Simulation summary

With HSE06, we obtain for the (010) surface of MgCdZn3Te5 in Cm (8.8 Å thin film) an electron affinity (EA) of 3.20 eV.
With r²SCAN+SOC, we obtain for the (110) surface of ZrRuSb in F-43m (6.6 Å film) an average DOS within approximately ±0.2 eV of the Fermi level of 1.018 states/eV per atom.
Calculations on the neutral germanium self-interstitial in Ge2VF8 in C2/m (supercell size: 33 atoms) with DD-RSH-CAM (remark: doubtful) yield a calculated largest energy gap near the Fermi level of 3.789 eV.
With r2SCAN, we obtain for VTaO4 in P2/c a largest single-site spin moment (m_max) of 1.635 μB.
Calculations on Y6S3Te2Se4 in P1 with MACE-MPA-0+D3(BJ) (machine-learned potential) yield a modulus of rigidity (Hill average) of 13.34 GPa, an aggregate Young's modulus Y (VRH) of 34.47 GPa, a highest zone-center phonon frequency of the computed cell of 270.8 cm⁻¹, a formation energy referenced to the R3m phases of Y2SSe2 and Y2STe2 of 10.28 meV per atom and a Poisson's ratio from the Hill-averaged bulk and shear moduli of 0.292.
With r²SCAN+rVV10, we obtain for substitutional scandium on the tungsten site (site 1 of 3) in W3MoS5Te3 in P3m1 (1-in-9 replacement) (remark: doubtful: the moment doesn't fit the electron count, so bands are partly filled on this k-mesh) a total spin magnetic moment of the cell of 1.847 μB and a largest single-site spin moment (m_max) of 0.317 μB.
With r²SCAN+SOC, we obtain for the (11-20) surface of Mg3Y4Bi in R-3m (13.3 Å thin film) (remark: doubtful: it includes the strain energy of another functional's geometry) a surface energy of 0.89 J/m2.
Calculations on Mg2AgInSe4 in I-42m with SCAN (remark: doubtful: it includes the strain energy of another functional's geometry) yield a heat of formation of -0.95 eV atom⁻¹.
Calculations on TaSnSe2 in P63/mmc with PBEsol yield a K_0 of 69 GPa.
Calculations on the (001) surface of HfTi4C2N3 in C2/m (9.7 Å film) with r²SCAN+SOC yield an average DOS within approximately ±0.2 eV of the Fermi level of 0.354 states/eV per atom.
With PBEsol, we obtain for a (001) film of Sc6Ag5Sn (roughly 7 Å in thickness, a {110} face of the cubic parent, outermost silver substituted with copper) an average nearest-neighbor distance ⟨d_NN⟩ of 2.785 Å, a thickness t measured between outermost atomic centres of 4.721 Å and a shortest interatomic distance between a substituted site and the remainder of the film of 2.652 Å.
With BLYP, we obtain for Ni substituting for Fe in Sc2FePt in Fm-3m (1 in 8) an average DOS within approximately ±0.4 eV of the Fermi level of 0.538 states/eV per atom and a degree of spin polarisation around E_F of 13.07 %.
With r2SCAN, we obtain for La2PtSi2 in C2/m a lattice constant a of 11.24 Å, a cell parameter along the b axis of 4.321 Å and a length of lattice vector c of 11.03 Å.
Calculations on substitutional chromium on the vanadium site in HfVF6 in Fm-3m (1-in-4 replacement) with DD-PBE0 (remark: doubtful) yield a calculated largest energy gap near the Fermi level of 5.819 eV.
Calculations on a neutral Mg vacancy in Mg2In5Bi in Pbam (32-atom cell) with r2SCAN yield an average displacement of first-nearest-neighbor atoms away from the defect site of -0.053 Å and a maximum host-atom displacement Δr_max of 0.137 Å.
Calculations on Ni6In2SnSb in P-6m2 with PET-OMat-S (machine-learned potential) (remark: without LO-TO splitting) yield an ω_max(Γ) of 282 cm⁻¹.
With MS-PBEl, we obtain for a neutral Li interstitial in PbFCl-type CeOCl in P4/nmm (24-atom cell) a total spin magnetic moment of the cell of 9 μB and a largest single-site spin moment (m_max) of 1.013 μB.
With PBEsol, we obtain for MgMnGe in P4/nmm a lattice constant a of 3.828 Å, a length of lattice vector c of 6.444 Å, a volumetric mass density of 5.340 g/cc, an average nearest-neighbor distance ⟨d_NN⟩ of 2.556 Å and a minimum interatomic distance of 2.446 Å. Experiment gives it a = 3.97, c = 6.552 Å (diffraction).
Calculations on Ti4Pt2SiGe3 in Amm2 with PET-MAD-S 1.6 (machine-learned potential) yield a heat of formation of -0.76 eV atom⁻¹.
Calculations on substitutional arsenic on the tellurium site in BeZn3Te4 in I-42m (1-in-16 replacement) with MACE-MPA-0 (machine-learned potential) yield an energy of substitution of 0.96 eV.
With PBEsol+D3(BJ), we obtain for a neutral As-on-Se antisite in a sheet of AsSeCl (36-atom cell) (remark: doubtful: the moment doesn't fit the electron count, so bands are partly filled on this k-mesh) a total spin magnetic moment of the cell of 0.509 μB and a largest single-site spin moment (m_max) of 0.028 μB.
With HSE06@PBE, we obtain for Pb3Sn2SeTe4 in Cm a calculated largest energy gap near the Fermi level of 0.541 eV and a calculated gap between the highest occupied and lowest unoccupied levels of 0.541 eV.
With r2SCAN, we obtain for substitutional niobium on the vanadium site in MgV2O4 in I41/amd (1-in-8 replacement) a lattice constant a of 5.938 Å, a length of lattice vector c of 8.559 Å, an average distance from the impurity site to the 6 nearest atoms of 2.025 Å and a change in average atomic volume of 2.568 %.
With PET-MAD-S 1.6 (machine-learned potential), we obtain for Rb2InBiBrCl5 in P1 a transverse wave speed c_T in a polycrystalline solid of 1.232 km/s and a Debye temperature from elastic constants of 125.1 K.